Computed values

When orthorhombic B4Re2VW (Pmm2, orthorhombic) is calculated with r2SCAN meta-GGA, the bulk modulus B is 349 GPa.

When Sr2CaReO6 (P21/c) is calculated with r2SCAN meta-GGA, the current spin polarization along the optimal direction is 0.0 %, the maximum altermagnetic spin splitting is 0.00 eV, the average altermagnetic spin splitting is 0.000 eV and the energy by which the lowest altermagnetic ordering is favored over its best non-AM competitor is -20.4 meV per magnetic atom.

When triclinic Si3H3OBr7·H2O (P1, triclinic) is calculated with r²SCAN+D4, the min. optical phonon freq. (Γ point) is 18 cm^-1 and the ω_max(Γ) with LO–TO splitting is 3788 cm^-1.

When orthorhombic CdCoO6Tc2 (Pmc2_1, orthorhombic) is calculated with r²SCAN+U, the magnetic moment is 0.00 Bohr magnetons per atom.

When W2CoNiSi2 (Cmcm) is calculated with r2SCAN meta-GGA, the formation energy from the elements is -0.38 eV per atom.

When tetragonal LuSiZn (I4_1md, tetragonal) is calculated with r2SCAN meta-GGA, the V/N is 18.5 Å3/atom.

When orthorhombic BiClS (Pnma, orthorhombic) is calculated with DFT (PBE), the V/N is 30.0 Å3/atom. In the lab, BiClS (Pnma) shows a volume of 25.79 Å³/atom (diffraction).

When hexagonal F4Pb (P6_2, hexagonal) is calculated with mBJ, the calculated difference between the lowest direct gap and the fundamental band gap in mBJ is 0.00 eV.

We ran r²SCAN+rVV10 on monoclinic CsInTe3 (P2_1/c, monoclinic) and found that its V/N is 42.2 Å3/atom.

When ReB4 (P63/mmc) is calculated with r2SCAN meta-GGA, the V/N is 8.0 Å3/atom.

We ran r²SCAN+rVV10 on K5I4Br (R-3m) and found that its V/N is 41.3 Å3/atom.

We ran r2SCAN meta-GGA on TlAgO2F2 (P-1) and found that its magnetic moment is 0.00 Bohr magnetons per atom.

We ran HSE06 hybrid DFT on tetragonal F4Li3O2P (I-42m, tetragonal) and found that its V/N is 12.4 Å3/atom.

When LiCrV6O8 (P2/m) is calculated with r²SCAN+U, the formation energy from the elements is -2.16 eV per atom.

When YC6Te (P3m1) is calculated with r²SCAN+rVV10, the formation energy from the elements is -0.32 eV per atom.

When Pb4MnO5 (P21/m) is calculated with r²SCAN+U, the maximum magnetic moment on an individual atom is 4.04 μB, the magnetisation μ0M is 0.00 T and the lowest energy among non-FM spin configurations, referenced to FM is -20.1 meV per magnetic atom.

When trigonal CaGa3N3 (P3m1, trigonal) is calculated with HSE06 hybrid DFT, the calculated minimum direct band gap is 2.55 eV.

We ran r2SCAN meta-GGA on hexagonal NiP2Sc2 (P6_3/mmc, hexagonal) and found that its magnetic moment is 0.00 Bohr magnetons per atom.

We ran r2SCAN meta-GGA on monoclinic Co2LiMn3O8 (C2/m, monoclinic) and found that its theoretical density is 5.03 g/cc, its ΔE vs. competing phases is 1 meV/atom and its cohesive energy (E_coh) is 4.98 eV per atom.

We ran r2SCAN meta-GGA on orthorhombic Li3O4V (Cmcm, orthorhombic) and found that its V/N is 10.9 Å3/atom. When Li3O4V (Pmn21) is measured, the volume is 10.65 Å³/atom (diffraction).

We ran r2SCAN meta-GGA on monoclinic Co6Fe3O16Si3 (C2, monoclinic) and found that its formation energy from the elements is -1.84 eV per atom.

We ran DFT (PBE) on cubic BMn2S4 (Fd-3m, cubic) and found that its V/N is 14.0 Å3/atom.

When orthorhombic B5Sc2Ti (Cmcm, orthorhombic) is calculated with DFT (PBE), the bulk modulus B is 196 GPa.

We ran r2SCAN meta-GGA on rhombohedral CuLi3S2 (R3m, rhombohedral) and found that its V/N is 14.7 Å3/atom.

When monoclinic Al7Be2Pt6 (C2/m, monoclinic) is calculated with r2SCAN meta-GGA, the magnetic moment is 0.00 Bohr magnetons per atom.

We ran HSE06 hybrid DFT on cubic BrORb3 (Pm-3m, cubic) and found that its calculated minimum direct band gap is 1.58 eV.

We ran DFT (PBE) on tetragonal La3N6Nb2 (I4/mmm, tetragonal) and found that its theoretical density is 6.77 g/cc, its ΔE vs. competing phases is -183 meV/atom, its cohesive energy (E_coh) is 6.63 eV per atom and its density of states at the Fermi energy is 0.20 per eV per atom.

We ran r2SCAN meta-GGA on TlCaSiF7 (Cmcm) and found that its V/N is 16.5 Å3/atom.

When monoclinic Mn2O4Sr (P2_1/m, monoclinic) is calculated with r²SCAN+U+rVV10, the magnetic moment is 0.00 Bohr magnetons per atom.

When orthorhombic CTh3 (Immm, orthorhombic) is calculated with r2SCAN meta-GGA, the V/N is 26.9 Å3/atom.

When KAuF4 (I4/mcm) is calculated with HSE06 hybrid DFT, the calculated minimum direct band gap is 4.62 eV.

We ran DFT (PBE) on monoclinic Ca2O6SnZr (P2_1/c, monoclinic) and found that its V/N is 13.0 Å3/atom.